{"formula": "Li3ZnGe", "sg": "R3m, rhombohedral", "xc": "DFT (r2SCAN)", "ΔH_f [eV atom⁻¹]": -0.3}
{"formula": "iodine pentoxide", "sg": "Cc, monoclinic", "xc": "r2SCAN+D4", "ΔH_f [eV atom⁻¹]": -0.2, "measured": "I2O5 (P21/c): formation enthalpy = -158.1 kJ/mol, or -0.2341 eV/atom"}
{"formula": "Rb4RaU3O12", "sg": "Fmm2, orthorhombic", "case": "nonmagnetic calculation", "xc": "r2SCAN+rVV10", "ΔH_f [eV atom⁻¹]": -3.0}
{"formula": "AgFeCl3", "sg": "Cmcm", "xc": "DFT (r2SCAN)", "ΔH_f [eV atom⁻¹]": -0.9}
{"formula": "BaB2C2", "sg": "I4/mcm, tetragonal", "case": "nonmagnetic calculation", "xc": "DFT (r2SCAN)", "ΔH_f [eV atom⁻¹]": -0.3}
{"formula": "BaAc2O4", "sg": "P63/mmc, hexagonal", "xc": "DFT (r2SCAN)", "ΔH_f [eV atom⁻¹]": -3.3}
{"formula": "Rb2Nb3Tc3Te6", "sg": "P-6, hexagonal", "xc": "DFT (PBEsol)", "ΔH_f [eV atom⁻¹]": -0.6}
{"formula": "CsBaTaTe4", "sg": "P21/m", "xc": "DFT (PBE)", "ΔH_f [eV atom⁻¹]": -0.9}
{"formula": "Ta6AlSn", "sg": "Pm-3, cubic", "xc": "DFT (PBE)", "ΔH_f [eV atom⁻¹]": -0.1}
{"formula": "Mn4GeS8", "sg": "F-43m, cubic", "xc": "DFT (PBEsol)", "ΔH_f [eV atom⁻¹]": -0.6}
{"formula": "Li2CaAs2", "sg": "I4/mmm", "xc": "DFT (r2SCAN)", "ΔH_f [eV atom⁻¹]": -0.9}
{"formula": "Ta7Rh3B8", "sg": "P6/mmm", "xc": "DFT (PBE)", "ΔH_f [eV atom⁻¹]": -0.7}
{"formula": "TlFeS2", "sg": "C2/m, monoclinic", "xc": "DFT (r2SCAN)", "ΔH_f [eV atom⁻¹]": -0.6}
{"formula": "Fe7O10", "sg": "C2/m, monoclinic", "xc": "r2SCAN+U", "ΔH_f [eV atom⁻¹]": -1.6}
{"formula": "RbFePdF6", "sg": "F-43m, cubic", "xc": "r2SCAN+U", "ΔH_f [eV atom⁻¹]": -2.4}
{"formula": "MnFeF5", "sg": "C2, monoclinic", "xc": "r2SCAN+U", "ΔH_f [eV atom⁻¹]": -2.7}